First-principles data

Cu3Au-type ScIr3, hafnium substitutional on scandium, 1 of 8 replaced / PBEsol / density of electronic states g(E) within roughly 0.4 eV on either side of the Fermi level: 0.904 states/eV per atom
orthorhombic Ba2 O6 Sc1 Ta1 (Amm2, #38), neutral tantalum self-interstitial, cell size N_atoms = 30 / HSE06 / computed largest energy gap near the Fermi level: 2.991 eV / computed gap between the highest occupied and lowest unoccupied levels: 0.000 eV [observed: undoped Ba2 O6 Sc1 Ta1 (Fm-3m): band gap = 4.66 eV (powder, diffuse reflectance)]